Computed values

According to HSE06 hybrid DFT, RhIn2 [Cmc21] (-3% uniaxial strain along [001]) has a calculated energy band gap of 0.00 eV. According to HISS, PbZr2GeS6Se2 [Cm, #8] (-0.5% biaxial strain parallel to (100)) has a calculated energy band gap of 1.29 eV. At the AM05 level, Ni5ZrAs [P4/mmm, #123] shows a calculated energy band gap of 0.00 eV. At the r2SCAN meta-GGA level, Cu3K3As2 [R-3m, #166] shows a calculated energy band gap of 1.45 eV. At the HISS level, CuCoMn2Y2Ge4 [C222, #21] shows a calculated energy band gap of 0.00 eV. According to HSE06 hybrid DFT, PbAu3Sr2 [R-3m, #166] (at the lattice parameters of Sr2Au3Ge) has a calculated energy band gap of 0.00 eV. According to r2SCAN meta-GGA, AlGaB3N5 [R3m, #160] (+0.75% biaxial strain parallel to (0001)) has a calculated energy band gap of 3.19 eV. When Mg2GeSe4 (orthorhombic, Pnma) is measured, the band gap is 2.02 eV (single crystal). At the ωB97X level, Mg2GeSe4 [Fd-3m, #227] shows a calculated energy band gap of 4.30 eV. According to HSE06 hybrid DFT, K3Fr2Cl5 [C2/m, #12] has a calculated energy band gap of 5.71 eV. At the rev-vdW-DF2 level, SrScGa [P4/nmm] shows a calculated energy band gap of 0.00 eV. According to r²SCAN+SOC, Ga2Al3As3Sb2 [Imm2] (-1.5% biaxial strain in the (001) plane) has a calculated energy band gap of 0.95 eV. At the r2SCAN meta-GGA level, SnCu4Te4 [I-42m, #121] shows a calculated energy band gap of 0.00 eV. According to r²SCAN+SOC, ordered Cs0.5Rb0.5HS [Pm, #6] has a calculated energy band gap of 3.58 eV. At the HSE06 hybrid DFT level, ordered Mg0.8Cd0.2O [I4/m, #87] shows a calculated energy band gap of 4.00 eV. In experiments on BN (P63/mmc), the band gap is 6.4 eV (hexagonal, approximate). At the QSGW level, h-boron nitride [P6_3/mmc, #194] (initial space group P63/mmc) shows a calculated energy band gap of 6.89 eV. At the r2SCAN meta-GGA level, ReBa2AgO6 [Fm-3m, #225] (remark: doubtful: two programs disagree under PBEsol) shows a calculated energy band gap of 0.98 eV. According to HSE06 hybrid DFT, La2Br4ICl [Amm2] (+3.6% shear strain between [010] and [100]) has a calculated energy band gap of 3.42 eV. According to HSEsol, SrPtZnAl2 [I4mm] has a calculated energy band gap of 0.00 eV. When Cd0.25Zn0.75S (alloy, P63mc) is measured, the band gap is 3.2 eV (film, optical absorption). According to mTASK, Zn3CdS4 [P-43m] has a calculated energy band gap of 3.67 eV. According to HSE06 hybrid DFT, ZrAg2Cs2S4 [C222, #21] has a calculated energy band gap of 3.09 eV. At the TM level, ZnCu5Se [P4/mmm, #123] shows a calculated energy band gap of 0.00 eV. At the HSE06 hybrid DFT level, Sc5GdTeO12 [P1, #1] shows a calculated energy band gap of 5.32 eV. In the lab, Ta2Si (I4/mcm) shows a band gap of 0 eV (metallic, no gap). At the HSE06 hybrid DFT level, ditantalum silicide [P6_3/mmc, #194] shows a calculated energy band gap of 0.00 eV. According to WC, KTlRb2H4 [Cmmm, #65] (at the lattice parameters of CsRb2KH4) has a calculated energy band gap of 1.51 eV. At the AM05+U level, ordered Cd0.4Hg0.4Zn0.2S [Imm2, #44] shows a calculated energy band gap of 0.46 eV. As measured, unstrained FeGe (hexagonal kagome (CoSn type), P6/mmm) has a band gap of 0 eV (metallic, no gap). At the PBEsol+DMFT level, hexagonal iron monogermanide (+3% biaxial strain parallel to (10-10)) shows a calculated energy band gap of 0.00 eV. According to DFT-LDA, Al3Cu2Ta [P4mm, #99] has a calculated energy band gap of 0.00 eV. Measurements on ZnMoO4 (wolframite, P2/c) find a band gap of 3.22 eV. According to HISS, ZnMoO4 [C2/c] has a calculated energy band gap of 5.06 eV. At the HSE12s level, AlIr2TaCa [I-4m2, #119] (at the lattice parameters of CaZrIr2Al) shows a calculated energy band gap of 0.00 eV. According to DD-RSH-CAM+SOC, pyrochlore lutetium dititanate [Fd-3m, #227] ((001)-plane biaxial strain: +1%, cell clamped out of plane) has a calculated energy band gap of 5.43 eV. At the MS2 level, SnZn [P-6m2, #187] shows a calculated energy band gap of 0.00 eV. At the HSE06 hybrid DFT level, tetragonal scheelite BiVO4 [I41/a] shows a calculated energy band gap of 3.41 eV.